DFT results

With r2SCAN+rVV10, we obtain for a Nb(Pt) center in L12 MnPt3 (substitution level 1/24) (remark: doubtful) a net spin moment of the cell of 35.66 μB.

Calculations on monoclinic calcium perrhenate in C2/m, monoclinic with HSE06+D3(BJ) yield a calculated band gap of 5.50 eV.

With HSE12s, we obtain for RaNaAgSiS4 in C2 a median energy of the optical transitions of 7.497 eV.

With r2SCAN+D3(BJ), we obtain for the (010) monoclinic AgCdGaTe3 surface in Cm, monoclinic (8.9 Å thick film) a surface energy of 0.35 J/m².

With rev-vdW-DF2, we obtain for the (110) tetragonal Rh5Zn4Si surface in P4/mmm, tetragonal (6.2 Å thick film) a work function of 5.08 eV.

Measurements on Ca2V2O7 (P-1) find a band gap of 2.67 eV (powder, UV-visible absorption edge). Calculations on Ca2V2O7 in C2/m with GW (G₀W₀@PBE) yield a calculated band gap of 5.84 eV.

With PET-OMat-S (machine-learned potential), we obtain for a neutral Va(Ga) center (site 2 of 2) in monoclinic Ga3Al4N7 in C2/m, monoclinic (42-atom supercell, referenced to the pure elements) a formation energy of 4.34 eV.

With PBEsol, we obtain for a Sc(Ta) center (next to 12 Co) in monoclinic Ta3RhCo8 in P2/m, monoclinic (substitution level 1/6) a density of states within about 0.4 eV of the Fermi level of 1.179 states/eV per atom.

Calculations on NbPdGe in Pnma with PBEsol yield a formation energy of -0.57 eV per atom.

With PET-OMAD-S (machine-learned potential), we obtain for an In(Si) center in hexagonal LuAuSi in P-6m2, hexagonal (substitution level 1/8) a substitution energy of 0.59 eV.

Calculations on Sc6Zr2Ag in P-62m with PBEsol yield a lowest optical phonon at the zone centre (negative if imaginary) of 72.53 cm⁻¹.

Calculations on monoclinic MgSnSi2O6 in C2/c, monoclinic with HSE06 yield a volume of 13.4 Å³ per atom.

With r²SCAN, we obtain for a slab cut parallel to the (001) plane of Cr2TeO6 (~9 Å thick) an electron affinity of 6.03 eV.

With optB88-vdW, we obtain for monoclinic Hf9Zr3N5F in Cm, monoclinic (intermediate pair) (remark: doubtful: it includes the strain energy of another functional's geometry) an interaction energy of the pair (negative for attraction) of 0.061 eV.

Calculations on a neutral Va(Hf) center (site 1 of 2) in hexagonal ordered Hf1.5Zr0.5NbN3 in P-6m2, hexagonal (48-atom supercell, referenced to the pure elements) with HSE06 (remark: doubtful: it includes the strain energy of another functional's geometry) yield a formation energy of 2.40 eV.

Calculations on cubic WMnFeAl in F-43m, cubic with SOGGA yield a density of states within about 0.2 eV of the Fermi level of 0.248 states/eV per atom and a mean Fermi velocity of 2.197 10⁵ m/s.

Calculations on a neutral Va(Sr) center (site 3 of 3) in orthorhombic ordered Sr0.75Ca0.25FeO3 in Amm2, orthorhombic (calculated in a cell of 40 atoms) with PBEsol yield a density of states within about 0.4 eV of the Fermi level of 0.296 states/eV per atom, a spin polarisation near the Fermi level of -19.44 % and a largest spin moment on one atom of 2.519 μB.

Calculations on a neutral Sb vacancy in K2Pb2AsSb in P3m1 (24-atom cell) with BEEF-vdW (remark: doubtful: the moment doesn't fit the electron count, so bands are partly filled on this k-mesh) yield a calculated gap between filled and empty levels of 0.000 eV.

Calculations on Te substituting for I in a sheet of Ca2MnI6 (1 in 24) with HLE16 yield a calculated widest gap near the Fermi level of 1.738 eV and a calculated gap between filled and empty levels of 0.781 eV.

Calculations on the (010) monoclinic GaAlSSe2 surface in Cc, monoclinic (11.5 Å thick film) with r²SCAN yield a calculated smallest direct gap of 2.482 eV.

Experimentally, YGa6 (P4/nbm) has a = 5.947, c = 7.549 Å (Ga6Pu type). Calculations on tetragonal YGa6 in P4/nbm, tetragonal with r²SCAN yield a lattice constant a of 5.925 Å and a lattice constant c of 7.514 Å.

Calculations on a neutral Ga vacancy (site 2 of 2) in InGa2Al3P6 in P3m1 (48-atom cell) with WC yield a largest spin moment on one atom of 0.208 μB.

With SG4, we obtain for orthorhombic Y3SnGe3 in Cmcm, orthorhombic a density of states within about 0.4 eV of the Fermi level of 0.353 states/eV per atom and an energy of mixing from Y3Ge4 and Y3Sn4 in the Cmcm structure of -29.23 meV/atom.

Calculations on a slab cut parallel to the (100) plane of Pt2Ag5 (thickness ≈ 9 Å, indexed as {310} in the underlying cubic cell, Hg substituted for the outermost Ag) with PBEsol (remark: doubtful) yield a density of states within about 0.2 eV of the Fermi level of 0.448 states/eV per atom.

With PBEsol, we obtain for a La(Ba) center in monoclinic Rb2BaO2 in C2/m, monoclinic (substitution level 1/7) (remark: doubtful) a net spin moment of the cell of 0.000 μB and a largest spin moment on one atom of 0.000 μB.

With HISS, we obtain for the (010) orthorhombic Sc6IrAg5 surface in Cmmm, orthorhombic (21.4 Å thick film) a calculated band gap of 0.00 eV.

With PET-OMAD-S (machine-learned potential), we obtain for a neutral Va(Ca) center (next to 6 Ba and 6 Ca) in tetragonal Ba4Ca5 in I4/mmm, tetragonal (in the calcium-rich limit, using a cell of 27 atoms) a formation energy of 0.78 eV.

Calculations on Sn substituting for In (site 2 of 2) in In2GaAl3P6 in Pm (1 in 4) with PET-OMat-S (machine-learned potential) yield a substitution energy of 0.68 eV.

With r²SCAN, we obtain for a neutral Pd vacancy (11-fold site) in Pd5SnGe in P4/mmm (28-atom cell) a mean outward shift of the defect site's first shell of neighbours of -0.046 Å and a largest shift of a host atom of 0.079 Å.

Calculations on the (110) tetragonal Sr3YZn4 surface in P4/mmm, tetragonal (13.2 Å thick film) with r2SCAN+D3(BJ)-ATM yield a density of states within about 0.2 eV of the Fermi level of 0.802 states/eV per atom.

With PBEsol+DMFT, we obtain for a Mn(W) center in ω-tungsten diboride (substitution level 1/16) a largest lasting moment of a d shell in the paramagnet of 0.694 μB and a largest instantaneous moment of a d shell of 2.120 μB.

Calculations on the (10-10) hexagonal TiPdIn surface in P63/mmc, hexagonal (12.0 Å thick film) with r²SCAN yield a work function of 4.79 eV.